First-principles data

Q: What does BEEF-vdW give for Mg2Ga2Te2Se3 [C2/m]?
A: The atomic volume is 28 Å³/atom.

Q: What does PBEsol give for Ca4IrZn [C2/c]?
A: The atomic volume is 28 Å³/atom.

In experiments on VO2 (P21/c), the volume is 9.79 Å³/atom (diffraction).
Q: What does PBEsol give for vanadium dioxide (VO2) [Cmcm, no. 63]?
A: The atomic volume is 12 Å³/atom.

Task: estimate the r²SCAN result for ZnCoLa [P-62m, no. 189].
Answer: atomic volume 19 Å³/atom